Calculated properties

Compound & Space group & Case & Theory & Remark & Result & observed \\
\hline
Sn4Se3Te & - & sheet, +1.5% biaxial strain in its plane & GGA-PBEsol & doubtful & directionally averaged hole effective mass (harmonic mean) 0.100 m₀ & - \\
tetragonal Au3 Y1 Zr2 & No. 123 & - & OFR2 & - & cell volume per atom 20.5 Å^3/atom & - \\
trigonal Al2 La1 O6 Y1 & No. 164 & - & HSE06 hybrid DFT & - & E$_{form}$ -3.31 eV atom⁻¹ & - \\
cubic Fe3 Mo1 & No. 223 & - & PET-OMat-S (machine-learned potential) & - & cell volume per atom 12.5 Å^3/atom & - \\
tetragonal Ga1 In1 Pt1 & No. 129 & - & r2SCAN-L & - & density of states within about 0.2 eV of the Fermi energy 0.404 states/eV per atom & - \\
orthorhombic Pb1 Se2 Te2 Zn3 & No. 25 & same cell size and shape as CdZn$_{3}$Se$_{2}$Te$_{2}$ & TASK & doubtful & directionally averaged hole effective mass (harmonic mean) 0.458 m₀ & - \\
trigonal Ir1 Ru7 W2 & No. 156 & - & DFT-LDA & - & density of states within about 0.2 eV of the Fermi energy 0.836 states/eV per atom & - \\
orthorhombic Al3 B1 P4 & No. 38 & - & MACE-MPA-0 (machine-learned potential) & - & E$_{form}$ -0.38 eV atom⁻¹ & - \\
Cu2ZnGeSe4 & Pmn21 & +0.8% biaxial strain in the (100) plane & GGA-PBEsol & - & cell volume per atom 21.6 Å^3/atom & unstrained Cu2ZnGeSe4 (I-42m): volume 21.73 Å³/atom (diffraction) \\
W5Ge & Cmmm & - & r2SCAN meta-GGA & - & density ρ 17.54 g/cm^3; nearest-neighbor distance averaged over all atoms 2.722 Å; cell parameter a 4.389 Å; cell length b 13.29 Å; lattice constant c 3.219 Å; W-site bond distance averaged over the first neighbor shell 2.889 Å & - \\
hexagonal beryllium selenide & No. 194 & - & DFT-LDA & - & effective mass of electrons 0.42 m₀ & - \\
PtPdLiGa & P4mm & - & r2SCAN meta-GGA & - & E$_{form}$ -0.65 eV atom⁻¹ & - \\
LiAlSe2 & I-42d & - & HSE06 hybrid DFT & - & computed band gap E$_{g}$ 4.00 eV & LiAlSe2 (Pna21): band gap 3.6 eV (powder, optical band gap) \\
tetragonal La1 Mn1 N1 Si1 & No. 129 & - & GGA-PBEsol & - & bulk elastic modulus 150 GPa & - \\
Mn3Ge & Pm-3m & +1.5% uniaxial strain along [001] & TM & - & magnetization M 1.32 μ_B/atom & unstrained Mn3Ge (D0_22, I4/mmm): saturation moment per atom 0.23 μB (298 K, composition Mn3.4Ge) \\
C4H10F4GeS2 & P21/c & at 3 GPa & HSE06+D3(BJ) & doubtful & effective mass of electrons 2.00 m₀ & - \\